formula; symmetry; method; volume [Å³/atom]; experiment
SnCdSb₂; R3m, #160; PET-OMat-S (machine-learned potential); 36.4; -
Hf₂CrCN₂; P3m1, #156; PET-OMat-S (machine-learned potential); 11.0; -
TaLi₄KO₅; P1̄, #2; PBE; 11.1; -
W₆Ta; I4/mmm, #139; AM05; 15.7; -
ordered In₀.₅Al₀.₂₅Ga₀.₂₅As₀.₇₅Sb₀.₂₅; Pm, #6; r2SCAN; 27.1; -
LuCsS₂; R3̄m, #166; r2SCAN; 27.9; -
rutile molybdenum(IV) oxide; -; PBE; 11.6; volume = 11.02 Å³/atom (diffraction)
BaSrZrTiO6; F-43m; r2SCAN; 13.4; -